First-principles data

GGA-PBEsol run on TaIrSi in F-43m finished: formation energy = -0.72 eV/atom
HISS run on chromium silicon tritelluride in R-3, uniaxial ε_[1-100] = +2.4%, ε⊥ = 0 finished: theoretical band gap = 0.94 eV [experimental value: unstrained CrSiTe3 (layered rhombohedral R-3): band gap = 0.4 eV (single crystal, 300 K, UV-visible absorption)]
MACE-MPA-0 (machine-learned potential) run on RuRh2Pd in P4/mmm finished: volume = 14.4 Å³/atom
HSE06 run on ilmenite-type MnNiO₃, biaxially strained by -1% in the (0001) plane finished: volume = 9.3 Å³/atom
GGA-PBEsol run on Al₂GeO₅ in Cmcm finished: hole mass (harmonic mean over directions) = 2.250 m_e, shear modulus (Hill average) = 102.5 GPa, Young's modulus (Hill average) = 263.0 GPa, Poisson's ratio (Hill average) = 0.284, longitudinal speed of sound in a polycrystal = 8.876 km/s
HSE06 run on PtPdSi₄ in P4/mmm finished: density of states within about 0.2 eV of the Fermi level = 0.230 states/eV per atom
PBEsol+U run on erbium disilicide in P6/mmm (remark: not the ground state; doubtful: the run may have ended in a false, metastable or unconverged electronic or spin state) finished: density of states within about 0.2 eV of the Fermi level = 0.644 states/eV per atom, mean Fermi velocity = 2.910 10⁵ m/s, spin polarisation near the Fermi level = -38.07 %, largest spin moment on one atom = 2.187 μB
GGA-PBEsol run on Ge₂Si in P-3m1 finished: theoretical smallest direct gap = 0.371 eV
HSE12s run on TiAgNiAl in F-43m, on the lattice of TiRhNiAl finished: theoretical band gap = 0.00 eV
GGA-PBEsol run on IrPdCuGa in F-43m finished: density of states within about 0.2 eV of the Fermi level = 0.356 states/eV per atom, mean Fermi velocity = 5.598 10⁵ m/s, shear modulus (Hill average) = 72.03 GPa, Young's modulus (Hill average) = 194.9 GPa, elastic constant C11 = 268.3 GPa, elastic constant C12 = 196.4 GPa
r²SCAN run on Na₄AuIBrCl in P2/m, uniaxial ε_[001] = +1.6%, ε⊥ = 0 (remark: without LO-TO splitting) finished: highest zone-center phonon = 195 cm-1
r²SCAN run on Ca₂PtO₄ in Cmmm finished: electron effective mass = 1.28 m_e
PET-OMAD-S (machine-learned potential) run on ordered CdS₀.₂Se₀.₈ in I-4 finished: bulk modulus = 53 GPa
r2SCAN+SOC run on L12 CoPt₃ (remark: doubtful: the run may have ended in a false, metastable or unconverged electronic or spin state) finished: magnetic moment = 0.81 μB/atom [experimental value: saturation moment per atom = 0.61 μB]
r²SCAN run on MgCd₂CoO₄ in R3m (remark: not the ground state) finished: density of states within about 0.2 eV of the Fermi level = 0.170 states/eV per atom, spin polarisation near the Fermi level = -91.42 %, largest spin moment on one atom = 2.525 μB
r²SCAN run on Sc₃In₃AlGaN₈ in P2/m finished: mean electronic relative permittivity = 8.068, long-wavelength refractive index (mean over directions) = 2.841
PBE0 run on Ca₂HfS₄ in I4/mmm finished: theoretical band gap = 1.76 eV
r2SCAN+rVV10 run on Zr₃STe₅ in P3m1 finished: formation energy = -1.19 eV/atom
GGA-PBEsol run on MgGa₂TeSe₃ in P1 finished: transverse speed of sound in a polycrystal = 1.943 km/s, elastic Debye temperature = 215.8 K
r²SCAN run on LaY2Fe3Si6 in C2/m finished: theoretical band gap = 0.00 eV
PET-OMat-S (machine-learned potential) run on TlMgInCl₆ in P312 finished: formation energy = -1.55 eV/atom
HSE06 run on BaLi₂AlS₄ in I222, at the lattice parameters of BaAg₂AlS₄ finished: theoretical band gap = 0.00 eV
GGA-PBEsol run on BaSr₃AsSe₂I in Pm finished: formation energy = -1.75 eV/atom
r²SCAN run on FeRu₃Al₄ in P4/mmm, at the lattice parameters of FeNi₃Al₄ finished: magnetic moment = 0.16 μB/atom